Calculated properties

As measured, LiTaO3 (R3c) has a volume of 10.56 Å³/atom (diffraction). We ran MACE-MPA-0 (machine-learned potential) on LiNbO3-type LiTaO$_{3}$ and found that its V/N is 10.9 Å³/atom.
When SiGe$_{7}$ in P-43m, #215 is calculated with PET-MAD-S 1.6 (machine-learned potential), the V/N is 22.5 Å³/atom.
Measurements on Ni (Fm-3m) find a volume of 10.94 Å³/atom (293 K, diffraction). We ran MACE-MPA-0 (machine-learned potential) on fcc Ni and found that its V/N is 10.9 Å³/atom.
When La$_{4}$AgAuCu$_{2}$Se$_{8}$ in P2, #3 is calculated with SevenNet-0 (machine-learned potential), the V/N is 25.3 Å³/atom.